DFT results

At the LDA level, tetragonal In2GaP2As (space group I4mm, #107) shows a volume of 19.8 A^3/atom. According to MACE-MPA-0 (machine-learned potential), trigonal In2B6N5P3 (space group P3m1, #156) has a volume of 10.3 A^3/atom. According to HSE06, orthorhombic Ti4PtNiAl6 (space group Imm2, #44) ((001) plane strained biaxially by -0.5%) has a volume of 14.9 A^3/atom. According to LDA, orthorhombic CaSe2 (space group Pnnm, #58) has a volume of 27.2 A^3/atom. At the PBEsol level, cubic CoCu3 (space group Pm-3m, #221) shows a volume of 11.1 A^3/atom. At the r2SCAN level, tetragonal Co2WSi3 (space group P-4m2, #115) shows a volume of 13.4 A^3/atom. At the r2SCAN level, Ti4Pd3Au (space group Pm) shows a volume of 15.9 A^3/atom. At the MEAM (force field) level, D022 VPt3 ((001) plane strained biaxially by +2.4%) shows a volume of 15.0 A^3/atom. Experiment gives unstrained VPt3 (I4/mmm) a volume of 14.36 Å³/atom (diffraction).